Computed values

beta-BiPd | r2SCAN | density of electronic states g(E) within roughly 0.4 eV on either side of the Fermi level: 0.440 states/eV per atom
Na3Fe3TeO8 (C2/m, #12) | PBE+U | cell volume per atom: 13 Å³ per atom
Ti2N2O (Cmc21, #36), (100) in-plane biaxial strain of -3% | r2SCAN | cell volume per atom: 16 Å³ per atom
silver indium niobium oxide AgInNb2O7 (I-4m2, #119), pressure: 2.5 GPa | PBEsol | unit cell dimension a: 3.830 Å | c-axis lattice parameter: 20.53 Å | volumetric mass density: 5.739 g/cm3 | average nearest-neighbor distance: 2.003 Å | mean distance between the indium site and the 12 closest atoms: 2.625 Å
Cd2SeTe (P3m1), -3% biaxial strain in the (0001) plane | PBE | lowest q = 0 optical phonon frequency ν_opt (minus sign if imaginary): 28.95 cm⁻¹
KNaGeF6 (F-43m), -1.5% biaxial strain in the (001) plane, other dimensions held | HSE06@PBE | calculated direct band gap: 8.147 eV
Cd4SSe2Te (Cm, #8) | Stillinger-Weber (force field) | G_VRH: 29.21 GPa | aggregate Young's modulus Y (VRH): 73.75 GPa | νH: 0.263 | longitudinal sound velocity vl (polycrystalline): 4.021 km s⁻¹ | transverse wave speed cT in a polycrystalline solid: 2.282 km s⁻¹ | Debye temperature ΘD from the average sound velocity: 247.6 K
beryllium gallium oxide BeGa2O4 (P21/m, #11), (001) in-plane biaxial strain of +3.6% | PET-OMat-S+D3(BJ) (machine-learned potential) (remark: without LO-TO splitting) | highest optical phonon frequency at Γ: 814 cm⁻¹
scandium indium nitride Sc5InN6 (P-3m1, #164) | PBE | calculated direct band gap: 1.266 eV
intermetallic NiFe (Fmmm, #69), +1% [100] uniaxial strain | PBEsol | longest Fe bond length in the first coordination shell: 2.648 Å | avg. transverse strain εT: -0.299 %
intermetallic CoAl (R-3m, #166), ε = +1.5% along [11-20], all other strain components zero | LDA | magnetization M: 0.3 μ_B/atom
Sn2CGe (P3m1, #156) | SevenNet-0 (machine-learned potential) (remark: doubtful: it relaxed to a cell whose proportions differ from the given one's by over 8%) | cell volume per atom: 22 Å³ per atom
NaLaZr2O6 (Fm-3m) | PBEsol | ΔHf: -3.1 eV atom⁻¹
LiS (P-62m) | HSE06@PBE | calculated bandgap energy: 1.1 eV
tetragonal rutile SnO2 | PBEsol | elastic stiffness constant C44: 89.11 GPa | νH: 0.300 [observed: C44 = 103.7 GPa (single crystal), Poisson's ratio = 0.29 (298 K)]
ordered In0.5Ga0.5Sb (P3m1, #156), (0001) in-plane biaxial strain of -1% | SevenNet-0 (machine-learned potential) | elastic strain energy: 1.163 meV atom⁻¹ | mean in-plane stress (negative in compression): -0.556 GPa